{"formula": "ordered Hg₀.₅Zn₀.₅Te", "sg": "R3m, #160", "xc": "LDA", "bulk modulus B [GPa]": 49}
{"formula": "PbO-type FeTe", "xc": "LDA", "remark": "doubtful: the cells may be in different spin or electronic states, so their differences needn't come from the stated change", "Hill-averaged shear modulus G_H [GPa]": 29.80, "Hill-averaged Young's modulus [GPa]": 78.26, "c11 [GPa]": 123.7, "c12 [GPa]": 91.14, "c13 [GPa]": 47.46, "c33 [GPa]": 68.54}
{"formula": "PbPdHfO₄ (lead palladium hafnium oxide)", "sg": "I4mm, #107", "xc": "rVV10", "mean atomic volume [A^3/atom]": 14.3}
{"formula": "Mn2Fe2PdNi3", "sg": "P4mm", "case": "+0.75% uniaxial strain along [001]", "xc": "PBEsol", "average strain perpendicular to the loading direction [%]": -0.345}
{"formula": "wurtzite AlN", "xc": "PBE", "c33 [GPa]": 355.2, "c44 [GPa]": 112.2, "Hill-averaged Poisson ratio": 0.241, "empirical-model Hv [GPa]": 18.34, "speed of sound (longitudinal, polycrystalline) [km s⁻¹]": 10.55, "aggregate shear-wave velocity V_S [km s⁻¹]": 6.159, "observed": "C33 = 395 GPa (hexagonal, single crystal, 298 K), C44 = 125 GPa, Poisson's ratio = 0.25 (hexagonal, ceramic), Knoop hardness = 1200 kgf/mm² (ceramic, 100 g load), longitudinal speed of sound = 10.4 km/s (single crystal, thickness extensional mode), transverse speed of sound = 6.4 km/s (from the single-crystal elastic constants)"}
{"formula": "AlB₃N₄", "sg": "Imm2, #44", "case": "P = 4 GPa", "xc": "r2SCAN+D3(BJ)-ATM", "effective mass of electrons [mₑ]": 0.55}
{"formula": "ordered PbS₀.₂₅Se₀.₇₅", "sg": "P4/mmm, #123", "case": "-3% [001] uniaxial strain", "xc": "PBE", "remark": "without LO-TO splitting", "highest-frequency Γ mode without LO–TO splitting [cm-1]": 196}
{"formula": "zinc-blende BP", "sg": "F-43m", "xc": "MACE-MPA-0 (machine-learned potential)", "Hill-averaged shear modulus G_H [GPa]": 94.78, "Hill-averaged Young's modulus [GPa]": 234.7, "c11 [GPa]": 213.4, "c12 [GPa]": 117.4, "c44 [GPa]": 149.1, "Hill-averaged Poisson ratio": 0.238, "observed": "shear modulus = 136 GPa, Young's modulus = 362 GPa (polycrystal, nanoindentation), C11 = 354 GPa (single crystal, picosecond interferometry at room temperature), C12 = 100 GPa (293 K), C44 = 160 GPa (293 K), Poisson's ratio = 0.19"}
{"formula": "In₃SbBi₂", "sg": "Pmm2, #25", "case": "(001) biaxial strain, ε = -2%", "xc": "PBE+D3", "mean atomic volume [A^3/atom]": 30.2}
{"formula": "ordered Mg₀.₅Hg₀.₅Se", "sg": "R3m, #160", "xc": "HSE06@PBE", "calculated E_g [eV]": 0.96}
{"formula": "ZrVN₂ (zirconium vanadium nitride)", "sg": "P4/mmm, #123", "xc": "PBE", "magnetic moment per atom [μ_B/atom]": 0.34}
{"formula": "Se", "sg": "Pm-3m", "xc": "PBE+D3(BJ)", "bulk modulus B [GPa]": 80, "observed": "Se (phase not stated): bulk modulus = 9.1 GPa (298 K, isothermal)"}